DFT results

SnCuY (P4/nmm, no. 129) was studied in DFT-LDA, where its formation enthalpy equals -0.63 eV per atom.

Within HISS, CuMn (P4/mmm, no. 123) (using the MnPd cell parameters) is found to have a net magnetization of 0.00 Bohr magnetons per atom.

NbPd2Al (P4/mmm) was studied in HISS+SOC, where its calculated band-gap energy equals 0.00 eV.

Within GGA-PBEsol, In5N2PAs2 (Imm2) is found to have a polycrystalline transverse sound velocity of 2.329 km/s and a Debye temperature ΘD from the average sound velocity of 278.2 K.

LaBr3 (lanthanum bromide) (Cmcm, no. 63) was studied in r2SCAN+D3(BJ), where its average volume per atom equals 31.0 Å³/atom. Experiment gives LaBr3 (P63/m) a volume of 30.98 Å³/atom (diffraction).

Within optB88-vdW, In3Al9Ru4 (P2/m, no. 10) (remark: doubtful: it includes the strain energy of another functional's geometry) is found to have a formation energy referenced to the P42/mnm phases of RuIn3 and RuAl3 of 44.05 meV per atom.

Within HSE06 hybrid DFT, Cs2PdSe2 (Immm) is found to have a calculated band-gap energy of 1.90 eV.

Within GGA-PBEsol, ZnSnF6 (zinc hexafluorostannate) (R-3, no. 148) ((0001) plane strained biaxially by +1.5%) is found to have an ε(0) of 6.2.